Calculated properties

| Formula | Space group | experimental value | Functional | Remark | Result |
|---|---|---|---|---|---|
| monoclinic Pa₂Mn₃O₈ | C2/m, no. 12 | - | DFT-HSE06 | - | size of the largest magnetic moment inside any manganese atomic sphere 4.25 μ_B |
| monoclinic NpCs₃F₆ | C2/m, no. 12 | - | DFT-HSE06 | - | calculated band-gap energy 2.25 eV |
| triclinic C₁₂H₈F₂OS | P1̄, no. 2 | - | DFT-HSE06 | - | calculated band-gap energy 3.77 eV |
| monoclinic In₂PdNa₂O₆ | C2/m, no. 12 | - | DFT-HSE06 | - | calculated band-gap energy 3.58 eV |
| trigonal Sr₃TeSe₂ | P3̄m1, no. 164 | - | r2SCAN+rVV10 | - | basal-plane hole effective mass 0.68 m_e; hole mass parallel to the c-axis 1.9 m_e |
| hexagonal PdZr₆P₂ | P6̄2m, no. 189 | - | DFT-r2SCAN | - | real part of the dielectric function at 633 nm -0.06; absorptive part ε_2 of the complex permittivity for 633 nm light 22 |
| tetragonal PtFeV₂ | P4/mmm, no. 123 | - | DFT-r2SCAN | - | energy width ΔE of the hyperbolic window 0.00 eV; average interband ε₂ between 800 and 2500 nm 45 |
| trigonal Np₂AsON | P3m1, no. 156 | - | DFT-r2SCAN | - | L* 69; CIELAB a* 3; yellowness (b*) 6; chroma in the CIE L*a*b* colour space 7 |
| orthorhombic Li₂RbP | Pmmn, no. 59 | - | DFT-r2SCAN | - | Li NQCC (absolute value) 0.326 MHz; highest NQR transition frequency for Li 0.163 MHz; principal component of the electric field gradient at the phosphorus site 2.86 ×10²¹ V/m²; EFG asymmetry parameter η at the P site 0.46 |
| Hf6RuSi2 | P-62m | - | DFT-r2SCAN | - | ħω_p (intraband, unscreened) 3.52 eV; smallest eigenvalue of the unscreened plasma frequency tensor 2.61 eV; lowest plasmon energy 18.31 eV; plasmonic figure of merit −ε′/ε″ at 633 nm 0.03; fraction of incident sunlight absorbed by an opaque specimen 42 %; luminous transmittance of a 10 nm thick film 26 % |
| La2CoIrN | P4/mmm | - | DFT-r2SCAN | - | real part of the dielectric function at 633 nm 1.2; absorptive part ε_2 of the complex permittivity for 633 nm light 24 |
| orthorhombic AgRu₂Y₆ | Immm, no. 71 | - | DFT-r2SCAN | - | interband contribution to ε_2 at 0.5 eV 72; interband contribution to ε_2 at 0.75 eV 46; interband contribution to ε_2 at 1 eV 36; interband contribution to ε_2 at 1.25 eV 34; interband contribution to ε_2 at 1.5 eV 24; interband contribution to ε_2 at 2 eV 20 |
| BaCa3Pd | I4mm | - | r2SCAN+rVV10 | - | Pd NQCC (absolute value) 54.7 MHz; highest NQR transition frequency for Pd 16.4 MHz |
| tetragonal Al₅Cu₂Hf | I4/mmm, no. 139 | - | DFT-r2SCAN | - | Cu NQCC (absolute value) 5.06 MHz; highest NQR transition frequency for Cu 2.53 MHz |
| monoclinic HoP₃O₉ | Cc, no. 9 | - | DFT-HSE06 | 4f levels left out | calculated minimum vertical gap between the valence and conduction bands 7.69 eV |
| tetragonal Rh₂ZrSi₂ | I4/mmm, no. 139 | - | DFT-r2SCAN | - | ρλ along the worst axis 17.0 ×10⁻¹⁶ Ω m² |
| tetragonal CuMg₅ | P4/mmm, no. 123 | - | DFT-r2SCAN | - | Cu 3d orbital occupancy per atom 9.9; E_F-referenced center of mass of the occupied Cu 3d partial DOS -3.25 eV |
| triclinic C₁₃H₁₀N₄O | P1̄, no. 2 | - | r2SCAN+rVV10 | - | N 2p orbital occupancy per atom 3.1; barycentre of the filled part of the N 2p band referenced to the valence band edge E_v -4.54 eV |
| orthorhombic SrSbS₃ | Pnma, no. 62 | - | DFT-r2SCAN | - | ρλ along the worst axis 107 ×10⁻¹⁶ Ω m² |
| Ca2Pd2Au | C2/c | - | DFT-r2SCAN | - | average QTAIM atomic volume of Ca 13.9 Å3; average QTAIM atomic volume of Pd 25.0 Å3; average QTAIM atomic volume of Au 28.7 Å3 |
| trigonal NbHfTe₄ | P3̄m1, no. 164 | - | r2SCAN+rVV10 | - | interband contribution to ε_2 at 3 eV 6.6; interband contribution to ε_2 at 5 eV 8.3 |
| orthorhombic RhCoMg₄La₂ | Amm2, no. 38 | - | DFT-r2SCAN | - | average QTAIM atomic volume of La 26.9 Å3; average QTAIM atomic volume of Mg 12.6 Å3; average QTAIM atomic volume of Co 38.6 Å3; average QTAIM atomic volume of Rh 42.1 Å3 |
| rhombohedral VScO₃ | R3̄, no. 148 | - | r2SCAN+U | - | elastic shear modulus 81.9 GPa; tensile modulus 216 GPa; Poisson's ratio 0.32; density ρ 4.37 g/cm3; bulk modulus under hydrostatic loading 202 GPa; universal elastic anisotropy (A_U) 0.17 |
| NiWO4 | C2/m | NiWO4 (P2/c): volume 10.65 Å³/atom (diffraction) | r2SCAN+U | - | average volume per atom 12.4 Å3/atom |